Calculated properties

Formula	Symmetry	Case	Theory	Remark	Result	experiment
monoclinic S2Se2SnZr	Pm	two-dimensional (2D) nanosheet, 2-layer slab	HSE06	-	calculated minimum direct band gap 1.106 eV	-
monoclinic Cd2ClP3	C2/c	-	PBEsol	-	volume per atom 22.0 Å³/atom	Cd2ClP3 (Cc): volume 22.13 Å³/atom (diffraction)
monoclinic As3Mg2PSi2	C2	-	PBEsol	doubtful	low-frequency dielectric constant 12.3	-
tetragonal Cr2Hf5N8Ti	I4/mmm	-	PET-OMat-S (machine-learned potential)	-	volume per atom 10.9 Å³/atom	-
tetragonal ordered Al0.5Ga0.5Sb	P-4m2	-	WC	-	ΔE_mix vs. F-43m AlSb and F-43m GaSb 3.478 meV atom⁻¹	-
orthorhombic NiPdSi2(010) slab	Pmn21	d_slab = 10.7 Å	AM05	-	E_vac − E_F 4.60 eV	-
CoPt	-	(11-20) surface slab, slab thickness ca. 8 Å, Miller indices {110} in the underlying cubic lattice, Fe substitution at the outermost Co positions	LDA	-	E_vac − E_F 5.16 eV	-
monoclinic ordered GeSe0.5Te0.5	P21/m	two-dimensional (2D) nanosheet, 2-layer slab	LDA+SOC	doubtful: the cells may differ in a second way, such as a distortion that only some of them made, so their differences needn't come from the stated change	VBM depth below vacuum 4.49 eV	-
orthorhombic S2Se2TeZn5(100) slab	Imm2	d_slab = 6.0 Å	PBEsol	-	E_surf 0.44 J m-2	-
NiY	-	(001) surface slab, ~11 Å thick, outermost Ni replaced by Al	PBE	-	E_vac − E_F 3.48 eV	-
SSeSn	-	neutral Se_S defect (site 2 of 3) in a sheet, supercell size: 27 atoms	PBE	doubtful	VBM depth below vacuum 6.05 eV	-
orthorhombic CuFeO3Sr	Amm2	-	PBEsol	-	volume per atom 13.0 Å³/atom	-
rhombohedral CNNb2(10-10) slab	R-3m	d_slab = 4.5 Å	PBEsol	-	E_surf 3.06 J m-2	-
Mg2Pb	P-3m1	neutral Mg interstitial, 27-atom cell	PBEsol	-	DOS near E_F (about ±0.4 eV) 0.408 states/eV per atom	-
tetragonal O3PbTi	-	-	HSE06	-	calculated max. energy gap near E_F 3.210 eV; calculated energy gap between occupied and unoccupied states 3.210 eV	-
L12 Pd3Sc(111) slab	-	d_slab = 9.1 Å	PBE	doubtful: it includes the strain energy of another functional's geometry	E_surf 1.50 J m-2	-